DFT results

According to PBEsol, LuCrO4 (space group I41/a) has a mean atomic volume of 11 Å3/atom. As measured, LuCrO4 (I41/amd) has a volume of 12.71 Å³/atom (diffraction).
At the r²SCAN level, Pb2ZnTeO6 (space group Fm-3m) shows a mean atomic volume of 13 Å3/atom.
At the PBE level, CsSbF6 (space group R-3) shows a mean atomic volume of 21 Å3/atom. In the lab, it shows a volume of 18.62 Å³/atom (diffraction).
According to r²SCAN, BaMg(SO4)2 (space group P-3) has a mean atomic volume of 14 Å3/atom.
According to PBE, Na4SnO4 (space group P-1) has a mean atomic volume of 15 Å3/atom. As measured, it has a volume of 15.05 Å³/atom (293 K, diffraction).
At the HSEsol level, K2SbBrCl5 (space group P-1) shows a mean atomic volume of 30 Å3/atom.
According to r²SCAN, MnTiO(PO4) (space group C2/c) has a mean atomic volume of 12 Å3/atom.
According to r2SCAN+rVV10, Mg3SbAs (space group Pnma) has a mean atomic volume of 26 Å3/atom.
At the r²SCAN level, NdMnGe3 (space group Cm) shows a mean atomic volume of 20 Å3/atom.
According to r²SCAN, Ti3Ge (space group Cmcm) has a mean atomic volume of 16 Å3/atom.
According to PBE, Li2BaZnSbAs (space group C2/m) has a mean atomic volume of 24 Å3/atom.
At the r2SCAN+rVV10 level, Ag2PbSe3 (space group Cmc21) shows a mean atomic volume of 28 Å3/atom.
According to PBE, MgTaS3 (space group Cmcm) has a mean atomic volume of 18 Å3/atom.
According to vdW-DF3-opt2, W2TeSeS2 (space group Pmn21) has a mean atomic volume of 20 Å3/atom.
At the PBE level, BaSbCl (space group Pnma) shows a mean atomic volume of 37 Å3/atom.
At the r2SCANh level, monoclinic ZrMo2O8 (space group C2/c) shows a mean atomic volume of 13 Å3/atom. Experimentally, it has a volume of 13.00 Å³/atom (diffraction).
According to r2SCAN+rVV10, NH4VHCl2 (space group Cmcm) has a mean atomic volume of 12 Å3/atom.
According to r²SCAN, Ca2BN2F (space group R-3m) has a mean atomic volume of 15 Å3/atom. Measurements on Ca2BN2F (Pnma) find a volume of 13.91 Å³/atom (diffraction).
At the PBE level, Ta2IrB2 (space group Pnnm) (treated as non-magnetic) shows a mean atomic volume of 12 Å3/atom.
According to r²SCAN, Ba2YPaO6 (space group R-3) has a mean atomic volume of 17 Å3/atom.
According to r2SCAN+U, NiCrO3 (space group R-3) has a mean atomic volume of 10 Å3/atom.
According to r²SCAN, LiAlTiO4 (space group Imma) has a mean atomic volume of 10 Å3/atom.
According to r²SCAN, Li2Ba2Pt13Ga2 (space group C2/m) (treated as non-magnetic) has a mean atomic volume of 18 Å3/atom.
According to r²SCAN, Cs2InPb4 (space group I422) has a mean atomic volume of 50 Å3/atom.